{"compound": "In2Ge2Te", "space_group": "I41/amd", "system": "(105) surface", "method": "r²SCAN+rVV10", "work function [eV]": 4.60}
{"compound": "CdMn2WO6", "space_group": "R3", "method": "r²SCAN+U+rVV10", "shear modulus [GPa]": 55, "Young's modulus [GPa]": 146}
{"compound": "Ba2CuZrN3", "space_group": "Pmma", "method": "r²SCAN+rVV10", "volume [Å³ per atom]": 20.0}
{"compound": "MgHfIrAl", "space_group": "F-43m", "system": "(100) slab", "method": "r²SCAN", "surface energy [J/m²]": 1.76}
{"compound": "FeTiAsSe2", "space_group": "P2/m", "method": "r²SCAN+rVV10", "formation energy [eV per atom]": -0.73}
{"compound": "V3WFe8Ga4", "space_group": "Pm-3m", "system": "(210) slab", "method": "r²SCAN", "surface energy [J/m²]": 2.43}
{"compound": "Ti5Mn4", "space_group": "C2/m", "method": "r²SCAN", "largest atomic moment [μB]": 3.01, "magnetisation [T]": 0.00, "size of the spin polarisation at Fermi level [%]": 0.00}
{"compound": "YIn3N4", "space_group": "P2/m", "method": "r²SCAN", "volume [Å³ per atom]": 15.4}
{"compound": "Zr3O", "space_group": "P63/mmc", "method": "r²SCAN", "net magnetic moment [μB per atom]": 0.00}
{"compound": "Li3LaGa2", "space_group": "C2/m", "method": "r²SCAN", "formation energy [eV per atom]": -0.38}
{"compound": "Th2MnFeCo2Si4", "space_group": "P-4m2", "method": "r²SCAN", "remark": "the magnetic order is undecided", "largest atomic moment [μB]": 3.42, "magnetisation [T]": 0.21, "size of the spin polarisation at Fermi level [%]": 67, "lead of parallel spins over the best other order [meV per magnetic atom]": -1}
{"compound": "LaMnFeCrN4", "space_group": "P1", "method": "r²SCAN", "remark": "the magnetic order is undecided", "net magnetic moment [μB per atom]": 0.09}
{"compound": "Sr2NbMoO6", "space_group": "P21/c", "method": "r²SCAN", "density [g/cm³]": 5.89, "energy above competing phases [meV/atom]": 1, "cohesive energy [eV/atom]": 6.19}
{"compound": "C5HB2N2", "space_group": "R-3m", "method": "the RPA on formation and cohesion (on r²SCAN's orbitals)", "formation energy by the RPA [eV per atom]": -0.55, "cohesive energy by the RPA [eV per atom]": 6.41}
{"compound": "MgOs2O6", "space_group": "P42/mnm", "system": "(101) slab", "method": "r²SCAN", "surface energy [J/m²]": 1.61}
{"compound": "vanadia", "space_group": "P4/nmm", "method": "r²SCAN+U+rVV10", "bulk modulus [GPa]": 63, "experimental value": "V2O5 (Pmmn): bulk modulus = 50 GPa"}
{"compound": "ScNbSe4", "space_group": "P3", "method": "r²SCAN+rVV10", "remark": "the magnetic order is undecided", "net magnetic moment [μB per atom]": 0.15}
{"compound": "ordered CdTe0.25Se0.75", "space_group": "Cm", "system": "reaction: release_Se", "method": "the RPA on a reaction (on r²SCAN's orbitals)", "energy to give off solid Se by the RPA [eV per Se atom]": 1.42}
{"compound": "NaBaTaReO6", "space_group": "P4/nmm", "method": "HSE", "formation energy [eV per atom]": -2.43}
{"compound": "B3 silver(I) bromide", "system": "type: rock salt", "method": "the RPA on a second structure type (on r²SCAN's orbitals)", "relative energy of the rock-salt form by the RPA [meV per atom]": -50, "absolute RPA energy difference from the rock-salt form [meV per atom]": 50}
{"compound": "CrTi2O6", "space_group": "P-421m", "system": "bands: r2scan, kelvin: 600", "method": "r²SCAN+DMFT on the frontier bands at 600 K", "instantaneous local moment along one axis by DMFT on the frontier bands [μB]": 1.99}
{"compound": "Ti3WN6", "space_group": "P2/m", "system": "no spin", "method": "r²SCAN", "formation energy [eV per atom]": -1.22}
{"compound": "CoAl2TiO6", "space_group": "P63mc", "method": "r²SCAN+U", "volume [Å³ per atom]": 10.0}
{"compound": "VIr", "space_group": "Pm-3m", "method": "r²SCAN", "volume [Å³ per atom]": 14.1, "experimental value": "VIr (P4/mmm): volume = 14.00 Å³/atom (diffraction)"}